GaAlN₂ in No. 8, +1% [010] uniaxial strain by PBEsol -> lattice constant a 16.29 Å, unit-cell parameter b 3.178 Å, cell length c 5.085 Å, density ρ 4.721 g/cm3, ⟨dNN⟩ 1.907 Å, shortest bond length from Ga to its first coordination sphere 1.939 Å
Cu₃TaSe₂S₂ in No. 35, -1% (001) biaxial strain by PET-MAD-S 1.6 (machine-learned potential) -> average volume per atom 21.4 Å³ per atom
HfTaN₂ in No. 187, external pressure of 4 GPa by rSCAN -> mean density of states in a window of roughly ±0.2 eV centred on EF 0.310 states/eV per atom, mean carrier speed at the Fermi energy 5.045 10⁵ m/s
hcp titanium, -2.4% (0001) biaxial strain by EAM (force field) (remark: without LO-TO splitting) -> ω_max(Γ) 289 cm-1
Pb₂ZrTiO₆ (PZT 50/50) in No. 123 by PBEsol -> bulk modulus B0 179 GPa; vs measured: PbZr0.5Ti0.5O3 (alloy): bulk modulus = 76 GPa (ceramic, sample possibly porous)
BaMg₂P₂ in No. 164, -1.2% (10-10) biaxial strain by AM05 -> elastic strain energy 2.501 meV per atom, average in-plane stress (tensile positive) -1.428 GPa
CdZn₂S₃ in No. 44, +0.5% (100) biaxial strain by Stillinger-Weber (force field) -> average volume per atom 21.5 Å³ per atom
W₃AlC₂ in No. 194 by LDA (remark: doubtful: it includes the strain energy of another functional's geometry) -> ΔEf 0.10 eV/atom
Sb2MnFeO6 in R3, +2% uniaxial strain along [0001] by PBEsol -> average lateral strain -0.104 %
Cu₂ZnSnS₄ (CZTS) in No. 82 by vdW-DF-cx -> ΔEf -0.60 eV/atom; vs measured: formation enthalpy = -467.6 kJ/mol, or -0.6058 eV/atom
O2-lithium cobalt oxide in No. 186 by LDA+U -> average volume per atom 7.8 Å³ per atom; vs measured: LiCoO2 (R-3m): volume = 8.06 Å³/atom (diffraction)
SiSe₂ (silicon diselenide) in No. 194 by PBEsol+D3 -> mean density of states in a window of roughly ±0.2 eV centred on EF 0.388 states/eV per atom, relative energy vs. the Ibam polymorph 354.6 meV per atom
MnCoNi₂ in No. 47, -1.6% [100] uniaxial strain by PET-OMat-S (machine-learned potential) -> elastic strain energy 1.547 meV per atom, uniaxial normal stress (compression negative) -2.822 GPa
HfPtSe₄ in No. 10 by r²SCAN+rVV10 (remark: doubtful: the gap is so narrow that the bands may be inverted) -> average electron effective mass 0.45 m_0
LuYO₃ in No. 156, at the lattice parameters of LaYO₃ by BLYP -> theoretical minimum direct band gap 3.488 eV
HgSnCO in No. 160, +3.6% shear deformation between [1-100] and [0001] by PBE -> elastic strain energy 2.224 meV per atom, shear component of the stress tensor 1.071 GPa
4H-copper in No. 194, +1% [11-20] uniaxial strain by EAM (force field) -> lowest optical phonon frequency at Γ (imaginary shown as negative) 74.52 cm-1
B₄N₃P in No. 25, +2.4% [010] uniaxial strain by PET-MAD-S 1.6 (machine-learned potential) -> elastic strain energy 7.483 meV per atom, uniaxial normal stress (compression negative) 13.49 GPa
TaVFe₂ in No. 123 by PBEsol -> average volume per atom 12.5 Å³ per atom
Sn₄SSe₂Te in No. 6 by rev-vdW-DF2 -> average volume per atom 28.0 Å³ per atom
Ga₈As₇P in No. 156, -2.4% (0001) biaxial strain by GFN1-xTB (tight binding) -> average volume per atom 23.0 Å³ per atom
WZrTe₄, free-standing 2D crystal by r²SCAN (remark: doubtful: it includes the strain energy of another functional's geometry) -> ΔEf -0.43 eV/atom
SbI₄ in No. 74 by PBE+D3(BJ) (remark: doubtful) -> mean density of states in a window of roughly ±0.4 eV centred on EF 0.697 states/eV per atom
TiNbN₂ in No. 141 by optB88-vdW -> ΔEf -1.51 eV/atom
K (potassium) in No. 229 by revPBE -> theoretical band gap Eg 0.00 eV; vs measured: band gap = 0 eV (bcc, a metal, no gap)
In₆AlAs₄Sb₃ in No. 44, +1% (001) biaxial strain by PBE+D3(BJ) -> elastic strain energy 1.219 meV per atom, average in-plane stress (tensile positive) 0.639 GPa
trigonal tellurium by LDA -> shear modulus (VRH average) 24.65 GPa, polycrystalline Young's modulus (Hill) 61.25 GPa, relative energy vs. the P3121 polymorph 0.00 meV per atom, Poisson's ratio (Voigt–Reuss–Hill average) 0.243; vs measured: shear modulus = 16 GPa (trigonal), Young's modulus = 43 GPa (trigonal), Poisson's ratio = 0.33 (hexagonal)
alpha-germanium telluride in No. 160, +1.2% [0001] uniaxial strain by PBEsol (remark: without LO-TO splitting) -> ω_max(Γ) 129 cm-1; vs measured: unstrained GeTe (rhombohedral, R3m): highest zone-centre phonon = 123 cm⁻¹ (A1 mode, Raman)
MgScGaO₄ in No. 160, uniaxial strain ∥ [0001]: +4.5%, transverse dimensions constant by TPSS (remark: doubtful) -> hole effective mass mh* harmonically averaged over directions 2.653 m_0
CsBrF in No. 139 by SevenNet-l3i5 (machine-learned potential) (remark: without LO-TO splitting) -> ω_max(Γ) 300 cm-1
W₃Mo in No. 12, Immm atomic arrangement by SCAN (remark: doubtful: it includes the strain energy of another functional's geometry) -> relative energy E_rel (reference: P2/m ordering) -1.565 meV per atom
Zr₁₁VO₂₄ in No. 25, +1% (001) biaxial strain by PBE -> maximum spin magnetic moment on a single atom 0.730 Bohr magnetons, elastic strain energy 3.410 meV per atom, average in-plane stress (tensile positive) 4.749 GPa